{"compound": "4M-YSeF", "system": "Sb on the Se site (site 4 of 4), 1 in every 16 substituted", "method": "DFT-LDA", "remark": "doubtful", "calculated maximum bandgap in the neighbourhood of the Fermi energy [eV]": 1.394}
{"compound": "Ba₃Er₂O₅Cl₂", "space_group": "#139", "method": "HSE06 hybrid DFT", "calculated maximum bandgap in the neighbourhood of the Fermi energy [eV]": 4.815, "calculated E_LUMO − E_HOMO [eV]": 4.815, "largest local spin magnetic moment μ_spin [Bohr magnetons]": 2.955}
{"compound": "Ca2MnWN4", "space_group": "Pmn21", "system": "neutral N vacancy (site 2 of 3), 32-atom cell", "method": "HSE06 hybrid DFT", "calculated maximum bandgap in the neighbourhood of the Fermi energy [eV]": 1.308, "calculated E_LUMO − E_HOMO [eV]": 0.675, "total spin moment per cell [Bohr magnetons]": 1, "largest local spin magnetic moment μ_spin [Bohr magnetons]": 4.179}
{"compound": "Ga₂AlPAs₂", "space_group": "#8", "system": "Sb on the As site, 1 in every 10 substituted", "method": "DD-r²SCANH", "calculated maximum bandgap in the neighbourhood of the Fermi energy [eV]": 2.043, "calculated E_LUMO − E_HOMO [eV]": 2.043}
{"compound": "ordered YSc₀.₅Al₀.₅N₂", "space_group": "#12", "system": "Hf on the Y site, 1 in every 8 substituted", "method": "HSE06 hybrid DFT", "calculated maximum bandgap in the neighbourhood of the Fermi energy [eV]": 1.252, "calculated E_LUMO − E_HOMO [eV]": 0.000}
{"compound": "CdCN2", "space_group": "R-3m", "system": "Ir substituting for Cd, 1 in 8", "method": "DFT (PBEsol)", "calculated maximum bandgap in the neighbourhood of the Fermi energy [eV]": 1.213, "calculated E_LUMO − E_HOMO [eV]": 0.000}
{"compound": "chalcopyrite CdGeP2", "space_group": "I-42d", "system": "Pd substituting for Ge, 25% Pd", "method": "HSE06 hybrid DFT", "calculated maximum bandgap in the neighbourhood of the Fermi energy [eV]": 0.268, "calculated E_LUMO − E_HOMO [eV]": 0.000, "experimental value": "undoped CdGeP2 (I-42d): band gap = 1.8 eV (0 K)"}
{"compound": "ordered Hf₀.₆Zr₀.₄S₁.₈Se₀.₂", "space_group": "#156", "system": "P on the S site (site 7 of 9), 1 in every 27 substituted", "method": "r²SCAN+D3(BJ)", "calculated maximum bandgap in the neighbourhood of the Fermi energy [eV]": 0.500, "calculated E_LUMO − E_HOMO [eV]": 0.000}
{"compound": "CaGa₄O₇", "space_group": "#15", "system": "C on the O site (site 2 of 4), 7.14% C doping", "method": "HSE06 hybrid DFT", "calculated maximum bandgap in the neighbourhood of the Fermi energy [eV]": 3.313, "calculated E_LUMO − E_HOMO [eV]": 3.313, "total spin moment per cell [Bohr magnetons]": 2}
{"compound": "AgTlSnF₆", "space_group": "#149", "system": "neutral Tl interstitial, cell size N_atoms = 27", "method": "HSE06 hybrid DFT", "remark": "doubtful: a hybrid seldom loses a moment, so this one has probably kept a false state from its start", "calculated maximum bandgap in the neighbourhood of the Fermi energy [eV]": 3.678, "calculated E_LUMO − E_HOMO [eV]": 0.000, "total spin moment per cell [Bohr magnetons]": 0.000, "largest local spin magnetic moment μ_spin [Bohr magnetons]": 0.000}
{"compound": "CuIn4AlSe8", "space_group": "P-42m", "system": "S substituting for Se (next to 1 Cu and 2 In), 1 in 16", "method": "r2SCAN meta-GGA", "calculated maximum bandgap in the neighbourhood of the Fermi energy [eV]": 0.602, "calculated E_LUMO − E_HOMO [eV]": 0.602}
{"compound": "CdZn₂STe₂", "space_group": "#21", "system": "neutral interstitial Cu atom, cell size N_atoms = 24", "method": "HSE06 hybrid DFT", "calculated maximum bandgap in the neighbourhood of the Fermi energy [eV]": 0.537, "calculated E_LUMO − E_HOMO [eV]": 0.000}
{"compound": "Rb₂K₂HgP₂", "space_group": "#166", "system": "As on the P site, 1 in every 8 substituted", "method": "evGW0@r²SCAN", "calculated maximum bandgap in the neighbourhood of the Fermi energy [eV]": 1.849, "calculated E_LUMO − E_HOMO [eV]": 1.849}
{"compound": "Sr₂AsCl", "space_group": "#166", "method": "r²SCANh", "calculated maximum bandgap in the neighbourhood of the Fermi energy [eV]": 2.178, "calculated E_LUMO − E_HOMO [eV]": 2.178}
{"compound": "RhF₃", "space_group": "#227", "method": "RS-DDH", "calculated maximum bandgap in the neighbourhood of the Fermi energy [eV]": 4.108, "calculated E_LUMO − E_HOMO [eV]": 4.108}
{"compound": "NaMnO₄", "space_group": "#14", "system": "neutral Mn vacancy defect, cell size N_atoms = 24", "method": "HISS", "remark": "doubtful", "calculated maximum bandgap in the neighbourhood of the Fermi energy [eV]": 1.184}
{"compound": "CdHg₃Zn₃Te₇", "space_group": "#160", "system": "neutral Hg-on-Zn antisite defect (site 1 of 3), cell size N_atoms = 42", "method": "CAM-B3LYP", "calculated maximum bandgap in the neighbourhood of the Fermi energy [eV]": 2.931, "calculated E_LUMO − E_HOMO [eV]": 2.931}
{"compound": "AgAlTe2", "space_group": "I-42d", "system": "Be substituting for Ag, 1 in 10", "method": "HSE06+SOC", "remark": "doubtful: the cells may be in different spin or electronic states, so their differences needn't come from the stated change", "calculated maximum bandgap in the neighbourhood of the Fermi energy [eV]": 1.603, "experimental value": "undoped AgAlTe2 (I-42d): band gap = 2.3 eV"}
{"compound": "Ga₂S₃", "space_group": "#109", "system": "Co on the Ga site, 1 in every 16 substituted", "method": "HSE06 hybrid DFT", "calculated maximum bandgap in the neighbourhood of the Fermi energy [eV]": 1.946, "calculated E_LUMO − E_HOMO [eV]": 0.734, "total spin moment per cell [Bohr magnetons]": 2, "largest local spin magnetic moment μ_spin [Bohr magnetons]": 2.309, "experimental value": "undoped Ga2S3 (Cc): band gap = 3.2 eV"}
{"compound": "SnSi2", "space_group": "P2/m", "method": "HSE06 hybrid DFT", "calculated maximum bandgap in the neighbourhood of the Fermi energy [eV]": 0.475, "calculated E_LUMO − E_HOMO [eV]": 0.475}
{"compound": "orthorhombic LaTaO₄", "system": "Gd on the Ta site, 1 in every 4 substituted", "method": "HSE06 hybrid DFT", "calculated maximum bandgap in the neighbourhood of the Fermi energy [eV]": 4.950, "calculated E_LUMO − E_HOMO [eV]": 4.950, "total spin moment per cell [Bohr magnetons]": 7, "largest local spin magnetic moment μ_spin [Bohr magnetons]": 6.841}
{"compound": "RuSi₄P₄", "space_group": "#1", "system": "Al on the Si site (site 2 of 4), 1 in every 16 substituted", "method": "r²SCAN+rVV10", "calculated maximum bandgap in the neighbourhood of the Fermi energy [eV]": 1.520, "calculated E_LUMO − E_HOMO [eV]": 0.000, "experimental value": "undoped RuSi4P4 (P1): optical gap = 1.9 eV (at an unstated temperature, by diffuse reflectance)"}
{"compound": "CsCuSe₄", "space_group": "#19", "method": "r2SCAN meta-GGA", "calculated maximum bandgap in the neighbourhood of the Fermi energy [eV]": 1.341, "calculated E_LUMO − E_HOMO [eV]": 1.341}
{"compound": "half-Heusler TiPtGe", "system": "vanadium on the Ge site, 12.5% V doping", "method": "HSE06 hybrid DFT", "calculated maximum bandgap in the neighbourhood of the Fermi energy [eV]": 1.227, "calculated E_LUMO − E_HOMO [eV]": 0.000, "total spin moment per cell [Bohr magnetons]": 1.007, "largest local spin magnetic moment μ_spin [Bohr magnetons]": 1.839}
{"compound": "Pb₇SnS₆Se₂", "space_group": "#2", "system": "neutral Pb vacancy defect (next to 3 S and 3 Se), cell size N_atoms = 32", "method": "HISS", "calculated maximum bandgap in the neighbourhood of the Fermi energy [eV]": 1.146, "calculated E_LUMO − E_HOMO [eV]": 1.146}
{"compound": "ordered Na₀.₅Li₀.₅BaH₃", "space_group": "#123", "system": "neutral Na vacancy defect, cell size N_atoms = 40", "method": "SG4", "calculated maximum bandgap in the neighbourhood of the Fermi energy [eV]": 1.962, "calculated E_LUMO − E_HOMO [eV]": 0.000}
{"compound": "Sr₂MnAsO₆", "space_group": "#87", "method": "r²SCAN0", "calculated maximum bandgap in the neighbourhood of the Fermi energy [eV]": 2.792, "calculated E_LUMO − E_HOMO [eV]": 2.792, "largest local spin magnetic moment μ_spin [Bohr magnetons]": 3.495}
{"compound": "ordered CdS₀.₁₂₅Se₀.₁₂₅Te₀.₇₅", "space_group": "#160", "method": "DFT (PBEsol)", "calculated maximum bandgap in the neighbourhood of the Fermi energy [eV]": 0.252, "calculated E_LUMO − E_HOMO [eV]": 0.252}
{"compound": "CaH₂ZnSiO₅", "space_group": "#9", "method": "DFT (PBEsol)", "calculated maximum bandgap in the neighbourhood of the Fermi energy [eV]": 3.750, "calculated E_LUMO − E_HOMO [eV]": 3.750}
{"compound": "ordered PbS₀.₂₅Se₀.₂₅Te₀.₅", "space_group": "#166", "system": "neutral Te-on-Pb antisite defect (next to 3 Se and 3 Te), cell size N_atoms = 32", "method": "optB88-vdW", "calculated maximum bandgap in the neighbourhood of the Fermi energy [eV]": 0.341, "calculated E_LUMO − E_HOMO [eV]": 0.341}
{"compound": "Li₄Sr₃Ge₂N₆", "space_group": "#12", "method": "mTASK", "calculated maximum bandgap in the neighbourhood of the Fermi energy [eV]": 4.053, "calculated E_LUMO − E_HOMO [eV]": 4.053}
{"compound": "Gd3InO6", "space_group": "Cmc21", "system": "neutral Gd vacancy (site 1 of 2), 40-atom cell", "method": "DD-PBE0", "calculated maximum bandgap in the neighbourhood of the Fermi energy [eV]": 2.703, "calculated E_LUMO − E_HOMO [eV]": 0.382, "total spin moment per cell [Bohr magnetons]": 74, "largest local spin magnetic moment μ_spin [Bohr magnetons]": 6.913}